* Pd4 Se1 [P4̄2₁c], (001) facet, 5.6-Å-thick slab: r2SCAN (remark: doubtful: it includes the strain energy of another functional's geometry) surface energy 1.03 J m⁻²
* Nb1 S3 Se1 Sn1 [P3m1], point defect Nbᵢ (q = 0), 24-atom host supercell: optB88-vdW mean density of states in a window of roughly ±0.4 eV centred on E_F 0.540 states/eV per atom
* Ge3 Si5 [R3m], point defect V_Ge (q = 0) (site 3 of 3), 32-atom host supercell: rSCAN computed HOMO-LUMO energy gap ΔE_HL 0.000 eV
* Br1 Cl1 In2 [Pm]: WC computed E_g 1.00 eV
* Cr1 Si1 [P2₁3], (001) facet, 11.4-Å-thick slab: PBEsol (remark: doubtful) WF 4.45 eV [measured: Cr1 Si1 (P213): work function = 3.47 eV (298 K)]
* zinc-blende BeS, (110) facet, 5.2-Å-thick slab: r2SCAN computed direct band gap 3.044 eV
* C1 N1 Zr2 [R3̄m]: LDA mean density of states in a window of roughly ±0.2 eV centred on E_F 0.253 states/eV per atom, average electron speed at the Fermi level 8.129 10⁵ m/s
* As2 Cs3 I9 [P3̄m1]: r2SCAN heat of formation -1.09 eV/atom
* cubic BaCl2 [Fm-3m], neutral Cl interstitial, 24-atom cell: PBE total magnetic moment per cell 1 Bohr magnetons, largest atomic spin magnetic moment 0.219 Bohr magnetons
* gamma-MoNi₃: EAM (force field) (remark: doubtful: it relaxed to a cell whose proportions differ from the given one's by over 8%) atomic volume 12.0 A^3/atom [measured: volume = 11.90 Å³/atom (diffraction)]
* MoWS4 [P-6m2], N substituting for S (next to 3 Mo), under -1% of biaxial strain in the (0001) plane, 1 in 16: rev-vdW-DF2 a-axis lattice constant 3.119 Å, length of lattice vector c 12.34 Å, avg. dopant–NN distance (3 neighbors) 1.996 Å, relative change in mean atomic volume -0.941 %
* Nb3Au [Fm-3m]: PBE mean density of states in a window of roughly ±0.4 eV centred on E_F 1.031 states/eV per atom, Drude plasma energy ħω_p averaged over directions 4.964 eV, ⟨ρλ⟩ (orientational average) 8.346 10⁻¹⁶ Ω m², mixing energy relative to Nb and Au in the Im3̄m structure 44.97 meV per atom